First-principles data

Mg14CuCoO16 (space group P4/mmm, tetragonal) by LDA -> calculated VBM–CBM gap 0.00 eV
Zr3Cu4Ge2 (space group P-62m, hexagonal) by TPSS -> density of electronic states g(E) within roughly 0.2 eV on either side of the Fermi level 0.363 states/eV per atom
ordered Si0.5Ge2.5P4 (space group Pm, monoclinic), under 4 GPa pressure by AM05 -> atomic volume 20.6 Å^3/atom
Sc2Cr5C4 (space group Pbam, orthorhombic) by PBE -> maximum site-projected spin moment 0.000 Bohr magnetons
La2PtO4 (space group I4/mmm, tetragonal) by SCAN (remark: doubtful) -> density of electronic states g(E) within roughly 0.2 eV on either side of the Fermi level 0.154 states/eV per atom
Al3P2As (space group C222_1, orthorhombic) by PET-MAD-S 1.6 (machine-learned potential) -> polycrystalline longitudinal sound velocity 6.902 km s⁻¹, S-wave velocity of the polycrystalline material 3.981 km s⁻¹, Debye temperature from elastic constants 474.9 K
ordered Sc0.5Al0.5N (space group P4/mmm, tetragonal) by PBE -> elastic tensor component C33 367.7 GPa, elastic tensor component C44 201.1 GPa
NbMo3S8 (space group P-6m2, hexagonal), (0001) plane strained biaxially by +3%, remaining dimensions unchanged by PBE+D3(BJ) -> calculated VBM–CBM gap 0.00 eV
InGaAl2O6 (space group R3, rhombohedral), ordering with R3 symmetry, 88% of pairs unlike by r²SCAN -> calculated VBM–CBM gap 3.91 eV
CoSe (cobalt(II) selenide) (space group P6_3/mmc, hexagonal) by vdW-DF-C09 (remark: without LO-TO splitting) -> highest-frequency Γ mode without LO–TO splitting 232 cm^-1
face-centered cubic platinum by r²SCAN -> density of states at the Fermi energy 1.972 states/eV per atom, ⟨vF⟩ 4.047 10⁵ m/s
Pb3ZrNb2O9 (space group Cmm2, orthorhombic) by PBE -> mass per unit volume 8.224 g/cc, average distance from each atom to its closest neighbor 2.149 Å, cell length a 5.891 Å, unit-cell edge length b 17.39 Å, cell length c 4.109 Å, mean radius of the first coordination shell around the niobium site 2.014 Å
BiInSe3, nanosheet by r²SCAN (remark: doubtful: the k-points may have missed a band edge, or a crossing of bands) -> E_vac − E_VBM 6.16 eV
HfZrCr4N6 (space group P3m1) by PET-OMat-S (machine-learned potential) -> minimum optical phonon frequency ω_min at the Γ point (imaginary modes negative) -60.26 cm^-1
PdBr2 (space group R-3m) by rev-vdW-DF2 -> mass per unit volume 6.201 g/cc, average distance from each atom to its closest neighbor 2.646 Å, cell length a 3.808 Å, cell length c 17.03 Å, avg. NN distance at the Pd site (6 neighbors) 2.646 Å [experimental value: PdBr2 (monoclinic P2_1/c, P21/c): density 5.35 g/cm³ (pyknometry)]
GaAl2B3Sb6 (space group P3m1, trigonal) by LAK -> atomic volume 24.6 Å^3/atom
Sc2InGaS6 (space group R3, rhombohedral) by r²SCAN -> formation energy from the elements -1.40 eV per atom
Hg2TeO3 (mercury(I) tellurite) (space group Pma2, orthorhombic) by PBE+D3(BJ) -> direction-averaged hole mass mh (harmonic mean) 0.783 mₑ
Sn3SSe2 (space group P-3m1, trigonal), under 1.5 GPa pressure by PBEsol (remark: without LO-TO splitting) -> highest-frequency Γ mode without LO–TO splitting 206 cm^-1
TaNb2Ru9 (space group Cmmm, orthorhombic), (100) plane strained biaxially by +1.6%, remaining dimensions unchanged by r²SCAN -> calculated VBM–CBM gap 0.00 eV
CaHfAs2 (space group R-3m), +0.5% biaxial strain in the (0001) plane by PBEsol -> density of electronic states g(E) within roughly 0.2 eV on either side of the Fermi level 0.159 states/eV per atom, ⟨vF⟩ 6.296 10⁵ m/s, energy relative to the unstrained structure 0.435 meV per atom, mean in-plane normal stress in the tension-positive convention 0.677 GPa
rock-salt ZnO (space group Fm-3m), +1% uniaxial strain along [110] by PBEsol -> atomic volume 9.8 Å^3/atom [experimental value: unstrained ZnO (P63mc): volume 11.90 Å³/atom (293 K, diffraction)]
LaYO3 (space group P3m1), +2.25% biaxial strain in the (10-10) plane by PBE -> atomic volume 15.5 Å^3/atom
ZrPtS4 (space group P2/m, monoclinic), uniaxial ε_[010] = -4.5%, ε⊥ = 0 by PBE0@PBE -> calculated VBM–CBM gap 1.73 eV